Simulation summary

Cu1 In2 P1 S2 (space group No. 119) was studied in GGA-PBEsol, where its V/N equals 22.3 Å3/atom.
Ga2 Ni6 P1 (space group No. 189) was studied in GGA-PBE, where its E_form equals -0.40 eV atom⁻¹.
Co2NiSi6 (space group I4/mmm) was studied in r2SCAN+rVV10, where its N(E) within ~0.2 eV of EF equals 0.215 states/eV per atom.
Within mBJ, YScAlN3 (space group P3m1) is found to have a calculated largest energy gap near the Fermi level of 1.291 eV and a calculated highest occupied to lowest unoccupied eigenvalue gap of 1.291 eV.
Pt1 Ru2 (space group No. 71) was studied in WC, where its N(E) within ~0.4 eV of EF equals 0.949 states/eV per atom.
F2 Pb1 (space group No. 92) was studied in SevenNet-0 (machine-learned potential) (remark: doubtful: it relaxed to a cell whose proportions differ from the given one's by over 8%), where its E_form equals -2.32 eV atom⁻¹. Experiment gives F2 Pb1 (orthorhombic, Pnma) a formation enthalpy of -664 kJ/mol.
A (11-20) slab of ordered AlP0.5As0.5 (space group No. 156) (5.9 Å thick) was studied in GGA-PBE, where its E_vac − E_CBM equals 4.46 eV.
ordered Ga0.5Al0.5N (space group No. 31) was studied in PET-OMAD-S (machine-learned potential), where its arithmetic mean of the Voigt and Reuss shear moduli equals 106.8 GPa, its modulus of elasticity (Hill average) equals 269.6 GPa, its VRH Poisson's ratio equals 0.263, its HV (empirical estimate) equals 16.12 GPa, its longitudinal acoustic velocity (polycrystalline average) equals 8.365 km s⁻¹ and its S-wave velocity of the polycrystalline material equals 4.746 km s⁻¹.
The (100) surface of InGaP2 (space group Pmn21) (4.0 Å film) was studied in PET-OMAD-S+D3(BJ) (machine-learned potential), where its γ_surf equals 0.85 J/m2.
Within HSE06@PBE, a thin film exposing the (110) face of Pb1 Se1 (~13 Å thick, outermost Pb replaced by Ge) is found to have an E_vac − E_VBM of 5.60 eV.
Ga1 In1 N4 O2 P2 (space group No. 1) was studied in SevenNet-l3i5 (machine-learned potential), where its V/N equals 12.8 Å3/atom.
Mo1 S1 Se7 W3 (space group No. 156) was studied in DFT-LDA, where its calculated largest energy gap near the Fermi level equals 0.707 eV and its calculated highest occupied to lowest unoccupied eigenvalue gap equals 0.707 eV.
Within HSE06@PBE, a (001) slab of ferruccite (NaBF4) (10.3 Å thick) is found to have an E_vac − E_CBM of 1.07 eV.
BaTiO3 (space group Amm2) was studied in GGA-PBE, where its a equals 3.982 angstrom, its lattice parameter b equals 5.807 angstrom and its c-axis lattice parameter equals 5.859 angstrom. In the lab, BaTiO3 (Amm2) shows a = 3.99, b = 5.669, c = 5.682 Å (diffraction, on the paper's own axes).
Within GGA-PBEsol, a (001) slab of orthorhombic CrB (8.7 Å thick) is found to have an E_vac − EF of 4.82 eV. Experimentally, CrB (Cmcm) has a work function of 3.03 eV (298 K).
Within PBE0@PBE, a neutral missing Ga atom (VGa) in Ba1 Ca1 Ga4 O8 (space group No. 44) (supercell size: 28 atoms) is found to have a calculated largest energy gap near the Fermi level of 2.738 eV, a calculated highest occupied to lowest unoccupied eigenvalue gap of 1.901 eV, a net spin magnetisation per cell of 3 μ_B and a highest spin magnetic moment among all atomic sites of 0.383 μ_B.